According to r²SCAN, Al2GaZr (P4/mmm, no. 123) has an electrical resistivity at 300 K of 13 micro-ohm cm.
At the HISS level, Cu2Se2SiTe2Zn (Fmm2, no. 42) shows an atomic volume of 24 Å3/atom.
At the LDA level, rock-salt zinc monoxide (Fm-3m, no. 225) (-0.5% [001] uniaxial strain) shows an atomic volume of 9 Å3/atom. Measurements on unstrained ZnO (P63mc) find a volume of 11.90 Å³/atom (298 K, diffraction).
At the r²SCAN level, AgAl2CuO4 (P-6m2, no. 187) ((0001)-plane biaxial strain: -2.4%) shows a static k value of 10.